Computed values

[DFT (PBE)] TaNbRu₂ (space group P4/mmm, #123), +0.8% biaxial strain in the (001) plane: density of states within about 0.2 eV of the Fermi energy = 0.882 states/eV per atom, average Fermi velocity = 3.816 10⁵ m/s
[PET-OMAD-S (machine-learned potential)] TiMoN (space group Imma, #74), -0.5% uniaxial strain along [010]: elastic strain energy = 0.303 meV/atom, axial stress under uniaxial loading (tensile positive) = -1.674 GPa
[DFT (r2SCAN)] LaPd2Ga3 (space group P6/mmm), +2.4% biaxial strain in the (10-10) plane: density of states within about 0.2 eV of the Fermi energy = 0.380 states/eV per atom, elastic strain energy = 13.25 meV/atom, average in-plane normal stress (+ tensile, − compressive) = 4.549 GPa
[PBE+U] EuPdSi₃ (space group Cmmm, #65): largest atomic spin magnetic moment = 6.680 Bohr magnetons
[DFT (LDA)] MoSSe, two-dimensional crystal (remark: without LO-TO splitting): ω_max(Γ) = 433 cm-1
[PET-MAD-S 1.6 (machine-learned potential)] HgZnS₂ (space group P3m1, #156), +1.6% uniaxial strain along [0001]: average volume per atom = 22.8 Å^3/atom
[PET-MAD-S 1.6 (machine-learned potential)] ScNbSi₂ (space group Pmn2₁, #31): enthalpy of formation = -0.79 eV per atom
[DFT (PBEsol)] Sc₂InGa₃N₆ (space group Pm, #6), -1% biaxial strain in the (001) plane: longest Ga bond length in the first coordination shell = 2.188 Å, strain perpendicular to the (001) plane = 0.477 %
[MACE-MPA-0+D3(BJ) (machine-learned potential)] Al₄Se₃S (space group P3m1, #156): elastic stiffness coefficient c44 = 10.80 GPa
[PBE+D3] CdHgS₂ (space group P-4m2, #115): elastic stiffness coefficient c33 = 74.65 GPa, elastic stiffness coefficient c44 = 21.33 GPa, Poisson's ratio from the Hill-averaged bulk and shear moduli = 0.404, isotropic aggregate VP = 3.756 km s⁻¹, S-wave velocity of the polycrystalline material = 1.507 km s⁻¹, Debye temperature from elastic constants = 173.7 K
[Stillinger-Weber (force field)] Zn₅S₃SeTe (space group R3m, #160), -1.2% biaxial strain in the (0001) plane: elastic strain energy = 3.905 meV/atom, average in-plane normal stress (+ tensile, − compressive) = -2.321 GPa
[DFT (r2SCAN)] Co₂Pt₂PbGe (space group P-6m2, #187): density of states within about 0.2 eV of the Fermi energy = 0.464 states/eV per atom, degree of spin polarisation around EF = -28.44 %, largest atomic spin magnetic moment = 1.870 Bohr magnetons
[PBE0] 2H-tungsten diselenide, -2% biaxial strain in the (0001) plane: theoretical direct band gap = 3.075 eV [experimental value: unstrained WSe2 (P63/mmc): smallest direct gap 1.62 eV (300 K, piezoreflectance)]
[HSE06@PBE] aluminum niobate (AlNbO₄) (space group P2₁/c, #14), at 3 GPa: theoretical direct band gap = 4.260 eV
[GW (G0W0@PBE)] thallium arsenic selenide (Tl₃AsSe₃) (space group R3m, #160): theoretical energy band gap = 1.24 eV [experimental value: band gap 1.3 eV]
[DFT (r2SCAN)] Mo2SiGe3 (space group Pm): shortest Ge–X distance (X in the first shell) = 2.497 Å, longest Ge bond length in the first coordination shell = 3.078 Å
[DFT (PBEsol)] MnFeNi₂ (space group Pmm2, #25), -3.6% uniaxial strain along [100], other dimensions held (remark: doubtful): ⟨dNN⟩ = 2.355 Å, shortest Fe–X distance (X in the first shell) = 2.355 Å, longest Fe bond length in the first coordination shell = 2.513 Å
[GFN1-xTB (tight binding)] wurtzite BAs (space group P63mc): average volume per atom = 13.1 Å^3/atom [experimental value: BAs (F-43m): volume 13.63 Å³/atom (diffraction)]
[DFT (PBEsol)] TiTaO4 (space group Cmmm): density of states within about 0.2 eV of the Fermi energy = 0.539 states/eV per atom, degree of spin polarisation around EF = 37.77 %, largest atomic spin magnetic moment = 0.394 Bohr magnetons
[PET-OMAD-S (machine-learned potential)] A15 Nb₃Ir, +2.4% biaxial strain in the (001) plane: average volume per atom = 17.2 Å^3/atom [experimental value: unstrained Nb3Ir (Pm-3n): volume 16.92 Å³/atom (diffraction)]
[DFT (PBE)] Pb₂SiGe₃ (space group Cm, #8): bulk modulus K = 44 GPa
[DFT (PBEsol)] Fe3Co2Mn (space group P-3m1), on the lattice of Fe3Co2Pt: density of states within about 0.2 eV of the Fermi energy = 0.899 states/eV per atom, degree of spin polarisation around EF = 28.21 %, largest atomic spin magnetic moment = 2.697 Bohr magnetons
[hybrid DFT (HSE06)] zinc oxide (ZnO) (space group F-43m, #216), +3% biaxial strain in the (111) plane, other dimensions held: theoretical energy band gap = 2.04 eV [experimental value: unstrained ZnO (zinc blende, F-43m): band gap 3.27 eV]
[DFT (PBE)] Co₂FeAl (space group Cmcm, #63): theoretical energy band gap = 0.00 eV